First-principles data

- CuIn3P2S2 [P-4m2]: SevenNet-l3i5 (machine-learned potential) volume 24 A^3/atom
- MoNbAl₂ [P4/mmm]: MS1 mean density of states in a window of roughly ±0.2 eV centred on EF 0.597 states/eV per atom, avg. Fermi velocity vF 5.714 10⁵ m/s
- ZnV2O6 [Amm2], +1% biaxial strain in the (001) plane: DFT (PBEsol) energy difference ΔE with respect to the unstrained lattice 1.451 meV/atom, average in-plane normal stress (+ tensile, − compressive) 1.574 GPa
- Ba₃Hf₂O₇ [I4/mmm], +1.5% biaxial strain in the (100) plane: r²SCAN+D3(BJ)-ATM volume 16 A^3/atom
- Ru₂Al₃ [I4/mmm], -2% uniaxial strain along [100]: r²SCAN+rVV10+SOC calculated band gap 0.0 eV
- IrRhAl4 [C2/m]: PBEsol+DMFT highest long-lived on-site d-electron moment in the paramagnetic (PM) phase 0.037 μ_B, max. instantaneous d moment 1.137 μ_B, ratio of the quasiparticle effective mass to the band mass 1.020
- SrRhSi [P4/nmm]: PET-OMat-S (machine-learned potential) volume 25 A^3/atom
- GaB₄As₅ [Cm]: MACE-MPA-0 (machine-learned potential) formation energy from the elements 0.0 eV/atom
- ScNb2Zn [P4/mmm]: PET-OMat-S (machine-learned potential) minimum optical phonon frequency ω_min at the Γ point (imaginary modes negative) 148.2 1/cm
- LaTaO₄ [I4₁/amd]: PET-OMAD-S (machine-learned potential) mean κ_lat (T = 300 K) 2.379 W/(m K), phonon thermal conductivity κph in the plane normal to c at 300 K 2.186 W/(m K), κph ∥ c at 300 K 2.767 W/(m K), lattice thermal conductivity (κxx + κyy + κzz)/3 at 300 K with one isotope per element 2.380 W/(m K)
- Cd3Hg3Se2Te2S2 [Cm]: PET-OMAD-S (machine-learned potential) polycrystalline shear wave velocity 1.423 km s⁻¹, Debye temperature (elastic) 155.4 K
- Ti₂PtSi₂ [Immm]: AM05 mean density of states in a window of roughly ±0.2 eV centred on EF 0.685 states/eV per atom
- GaAlN₂ [I-42d]: DFT (r2SCAN) volume 11 A^3/atom
- Ca₂PtIn [P4/mmm]: LDA (VWN) (remark: doubtful) avg. Fermi velocity vF 6.115 10⁵ m/s
- PbGaAlSe₄ [P4/nbm]: DFT (r2SCAN) electron effective mass 0.17 m₀
- CsBr₂ [C2/m]: PBE0 calculated band gap 3.9 eV
- TlAlPAs [P3m1], on the lattice of InAlPAs: hybrid DFT (HSE06) calculated smallest direct gap 0.656 eV
- Sn₃As₂Se₆ [P-3]: PET-OMat-S (machine-learned potential) isotropic shear modulus μ (Hill approximation) 11.91 GPa, Hill-averaged Young's modulus 31.69 GPa, elastic modulus C11 46.54 GPa, elastic modulus C12 27.34 GPa, elastic modulus C13 23.78 GPa, elastic modulus C33 39.49 GPa
- Hf₂Pt₂Se₇Te [Pm]: rVV10 mean density of states in a window of roughly ±0.4 eV centred on EF 0.218 states/eV per atom
- TaNb₃Ru₄ [Imm2]: DFT (PBEsol) volume 15 A^3/atom
- orthorhombic SrCuO₂: DFT (r2SCAN) a 3.597 Å, unit-cell parameter b 16.12 Å, lattice parameter c 3.931 Å, density ρ 5.336 g/cm3, mean NN distance 2.035 Å, minimum first-shell distance around Sr 2.481 Å [experimental value: a = 3.58, b = 16.33, c = 3.92 Å (on the paper's own axes), density = 5.32 g/cm³ (single crystal, X-ray density)]
- SnMo4S3Se7 [P3m1]: DFT (LDA) formation energy from the elements -0.5 eV/atom
- Ra₂AuInO₄ [P4/mmm]: DFT (r2SCAN) calculated band gap 1.8 eV
- KIF₂ [P6₃/mmc], +3% biaxial strain in the (10-10) plane: HSEsol calculated smallest direct gap 2.797 eV, energy difference ΔE with respect to the unstrained lattice 4.223 meV/atom, average in-plane normal stress (+ tensile, − compressive) 0.866 GPa